{"compound": "SnGe2Si7", "space_group": "No. 160", "method": "HSE06", "computed band gap [eV]": 0.45}
{"compound": "Cs4TlF5", "space_group": "No. 79", "method": "HISS", "computed band gap [eV]": 6.33}
{"compound": "NaBeSb", "space_group": "P63/mmc", "method": "HSE12s", "computed band gap [eV]": 1.45}
{"compound": "Mg2Hg2SSe3", "space_group": "No. 156", "system": "-3% biaxial strain parallel to (10-10)", "method": "LMBJ", "computed band gap [eV]": 1.00}
{"compound": "copper aluminate", "space_group": "No. 227", "method": "PBEsol+DMFT", "computed band gap [eV]": 4.80}
{"compound": "CaLaLiS3", "space_group": "No. 12", "method": "DD-r2SCANH+SOC", "computed band gap [eV]": 3.04}
{"compound": "Al2B", "space_group": "No. 194", "system": "fixed Al2C cell", "method": "SCAN+rVV10", "computed band gap [eV]": 0.00}
{"compound": "Sb2Se2Te", "space_group": "No. 166", "system": "-1% uniaxial deformation along [0001]", "method": "r2SCANh", "computed band gap [eV]": 0.61}
{"compound": "orthorhombic LaGaO3", "space_group": "Pnma", "system": "+1.2% shear strain between [100] and [010]", "method": "HSE06", "computed band gap [eV]": 5.49, "experiment": "unstrained LaGaO3 (Pnma): band gap = 4.4 eV"}
{"compound": "Al3GaN2As2", "space_group": "Amm2", "method": "v2-sregTM", "computed band gap [eV]": 0.00}
{"compound": "rock-salt CaO", "space_group": "Fm-3m", "system": "-0.8% biaxial strain in the (111) plane", "method": "HSE06", "computed band gap [eV]": 5.24, "experiment": "unstrained CaO (NaCl type, Fm-3m): band gap = 7.0 eV (approximate value)"}
{"compound": "Ca4NPTe", "space_group": "Cmcm", "system": "on the lattice of Ca4NAsTe", "method": "HISS", "computed band gap [eV]": 1.97}
{"compound": "Zn2CdHgS3Se", "space_group": "No. 6", "method": "RS-DDH", "computed band gap [eV]": 1.63}
{"compound": "BaGeP2", "space_group": "No. 122", "method": "SCAN0", "computed band gap [eV]": 1.93}
{"compound": "KRb3SeTe", "space_group": "R3m", "method": "HSE06", "computed band gap [eV]": 2.53}
{"compound": "Ni5In", "space_group": "No. 65", "method": "PBEsol+SOC", "computed band gap [eV]": 0.00}